Calculated properties

| compound | symmetry | case | functional | result | expt. |
|---|---|---|---|---|---|
| monoclinic YTa3N6 | P21/m | - | r²SCAN, quasi-harmonic to first order | direction-averaged linear expansion coefficient α_L(300 K) computed with the r2SCAN functional 8.3 ×10⁻⁶ K⁻¹; mean α_L (r²SCAN, 300–1000 K) 9.4 ×10⁻⁶ K⁻¹; Grüneisen γ (300 K, r²SCAN) 2.31; isochoric temperature derivative of pressure at room temperature from r2SCAN 6.18 MPa/K | - |
| half-Heusler NbFeSb | - | - | r2SCAN | κ_L along the highest-κ direction at room temperature (r2SCAN, BTE) 30.50 W/m-K | - |
| orthorhombic YRuWO6 | Pna21 | - | HSE06 | computed smallest direct gap 1.59 eV | - |
| LiVO3 | R3c | - | r²SCANh | computed smallest direct gap 3.91 eV; theoretical density 3.76 g cm⁻³; signed distance to the hull of all other phases (positive above) 33 meV/atom | LiVO3 (C2/c): band gap = 3.1 eV (powder, 295 K, diffuse reflectance); LiVO3 (monoclinic, C2/c): density = 3.0005 g/cm³ |
| orthorhombic MgP2 | Pna21 | - | r²SCAN+rVV10 | computed VBM–CBM gap 1.5 eV | - |
| FeCoGe2 | P21 | - | r2SCAN | V/N 12 Å³/atom | - |
| Hf2Zr2Os2PdPtSb4 | C2 | - | Meep, on r²SCAN with the gap of HSE06 | polarization extinction ratio (PER) of the wire grid at 365 nm 53.4 dB; wire-grid polarizer transmittance at 365 nm 58 % | - |
| Sr2AgInAsPH2 | Pmna | - | HSE06 | computed VBM–CBM gap 1.8 eV | - |
| hexagonal SrMg5 | P6/mmm | - | r2SCAN | rigidity modulus 22 GPa; Young's modulus 54 GPa | - |
| orthorhombic NiGeO3 | Pbca | - | r²SCAN+U | theoretical density 5.35 g cm⁻³; signed distance to the hull of all other phases (positive above) 38 meV/atom | - |
| hexagonal ordered CdSe0.75S0.25 | P63mc | - | r2SCAN | K_0 53 GPa | - |
| rhombohedral LuTaC2 | R-3m | - | r2SCAN | v_F (rms) 6.82 10⁵ m/s; ω_p (E ∥ a) 3.53 eV; unscreened plasma frequency along b 3.53 eV; intraband plasma frequency for c-axis polarisation 3.64 eV | - |
| tetragonal ordered Ba0.5Sr0.5Te | P4/mmm | temperature: 300 | Boltzmann equation in PET-MAD, on a structure that the potential relaxed and DFT didn't | mean lattice thermal conductivity κ_L at room temperature (BTE, machine learning potential) 5.44 W/m-K; κ_L along the highest-κ_L direction (BTE, MLIP, 300 K) 6.17 W/m-K; lowest directional lattice thermal conductivity at room temperature from the Boltzmann transport equation with a machine-learning interatomic potential 3.96 W/m-K; κ_ph anisotropy ratio (max/min, 300 K, MLFF + BTE) 1.56; orientation-averaged phonon thermal conductivity at room temperature excluding phonon-isotope scattering (BTE with MLIP force constants) 5.53 W/m-K; mean frequency-normalised phonon linewidth at room temperature from MLIP-based Boltzmann transport 1.34 % | - |
| tetragonal HfTiPt4Zn2 | P4/mmm | - | PBEsol | K_0 214 GPa | - |
| delafossite CuAlO2 | R-3m | - | r²SCAN, at 300 K with vibrations | mean atomic volume at room temperature (r²SCAN, lattice vibrations included) 10.01 Å³/atom | volume = 10.04 Å³/atom (diffraction) |
| Tl3GeO6 | Cmc21 | - | r2SCAN | theoretical density 9.12 g cm⁻³; signed distance to the hull of all other phases (positive above) 73 meV/atom; cohesion energy 3.75 eV per atom; density of states at the Fermi energy 0.12 per eV per atom | - |
| NaSr2Y2AsS4 | C2/m | - | r2SCAN | K_0 56 GPa | - |
| cubic VCoSn | F-43m | temperature: 300 | Boltzmann equation in PET-MAD, on a structure that the potential relaxed and DFT didn't | mean lattice thermal conductivity κ_L at room temperature (BTE, machine learning potential) 16.86 W/m-K; κ_L along the highest-κ_L direction (BTE, MLIP, 300 K) 16.86 W/m-K; lowest directional lattice thermal conductivity at room temperature from the Boltzmann transport equation with a machine-learning interatomic potential 16.86 W/m-K; κ_ph anisotropy ratio (max/min, 300 K, MLFF + BTE) 1.00; orientation-averaged phonon thermal conductivity at room temperature excluding phonon-isotope scattering (BTE with MLIP force constants) 17.29 W/m-K; mean frequency-normalised phonon linewidth at room temperature from MLIP-based Boltzmann transport 0.75 % | - |
| Nb4Fe5Sb4 | P-43m | - | r2SCAN | K_0 160 GPa | - |
| monoclinic Y2Sc4Si6O21 | P21/c | - | r2SCAN | heat of formation -3.5 eV per atom | - |
| rock-salt LuBi | - | - | r²SCAN+rVV10 | theoretical density 10.87 g cm⁻³; signed distance to the hull of all other phases (positive above) -300 meV/atom; cohesion energy 4.50 eV per atom; density of states at the Fermi energy 0.11 per eV per atom | - |
| monoclinic LaYMgSiO6 | P21 | - | MPB, on r²SCAN with the gap of HSE06 | lower wavelength bound of a waveguide's anomalous-dispersion regime 513 nm | - |
| TiMoRe2 | I4/mmm | - | r2SCAN | theoretical density 14.23 g cm⁻³; signed distance to the hull of all other phases (positive above) -25 meV/atom; cohesion energy 6.68 eV per atom; density of states at the Fermi energy 0.32 per eV per atom | - |
| tetragonal NdZn2Si2 | I4/mmm | - | anisotropic Eliashberg theory in r²SCAN | anisotropic Eliashberg T_c (r2SCAN) 1.0 K | - |